KBaAgHfS4 [P-42c, tetragonal]
functional: r²SCAN
onset of strong absorption (10 per μm): 3.166 eV
reflectance at 589 nm: 18.87 %
refractive index at 589 nm: 2.533
extinction coefficient at 589 nm: 0.078
refractive index at 193 nm: 1.972
extinction coefficient at 193 nm: 1.317

lead aluminum hafnium oxide (PbAl2HfO6) [Amm2, orthorhombic]
functional: SevenNet-l3i5 (machine-learned potential)
volume: 11.5 Å³/atom

Mg2ZnHgSSe3 [Pm, monoclinic], under 2 GPa
functional: LMBJ
calculated band gap: 2.01 eV

rock-salt hafnium nitride
functional: r²SCAN
volume: 11.5 Å³/atom
expt.: volume = 11.53 Å³/atom (diffraction)